AsGa$_{2}$N [P3m1] by LDA → mean atomic volume 16.3 Å³ per atom
Li$_{3}$NaNb$_{2}$O$_{12}$Ta$_{2}$ [Cm], biaxial ε$_{∥}$ = +1.5%, (001) plane by PBE → strain energy 2.240 meV atom⁻¹, mean biaxial stress (tension positive) 1.775 GPa
GePt$_{2}$Si [P2$_{1}$/m], +3% (010) biaxial strain, out-of-plane dimension fixed by SevenNet-0 (machine-learned potential) → strain energy 25.40 meV atom⁻¹, mean biaxial stress (tension positive) 7.899 GPa
Mo$_{2}$NbSe$_{8}$W [Pmm2], +1.6% (010) biaxial strain, out-of-plane dimension fixed by optB88-vdW (remark: doubtful) → electronic DOS in a window of about ±0.4 eV centered on the Fermi energy 0.259 states/eV per atom
OsAl2 [I4/mmm], +1.6% biaxial strain in the (001) plane by PBEsol → calculated minimum direct band gap 1.097 eV
Hf$_{2}$O$_{8}$TiZr [Pmm2] by r2SCAN → calculated minimum direct band gap 2.756 eV
Cd$_{3}$Se$_{4}$Sn [Cmmm] by vdW-DF-cx (remark: doubtful: it includes the strain energy of another functional's geometry) → heat of formation -0.53 eV/atom
CoCuFe$_{2}$ [Pmmm] by EAM (force field) (remark: without LO-TO splitting) → highest optical phonon frequency at Γ 284 cm-1
quartz (O$_{2}$Si) [P3$_{2}$21] by PBEsol (remark: without LO-TO splitting) → highest optical phonon frequency at Γ 1140 cm-1 [experiment: highest zone-centre phonon = 1157 cm⁻¹ (1.5 K, infrared reflectivity fit)]
calcite-type ScBO3 [R-3c] by PET-OMat-S (machine-learned potential) → compression modulus 158 GPa [experiment: bulk modulus = 166 GPa (synchrotron powder XRD in a diamond anvil cell at room temperature)]
SSe$_{3}$W$_{2}$ [Cm], biaxial ε$_{∥}$ = -1.5%, (100) plane by GW (G0W0 from PBE) → calculated E$_{gap}$ 1.26 eV
Pt2Mo-type MoNi$_{2}$ by PBEsol → mean atomic volume 11.9 Å³ per atom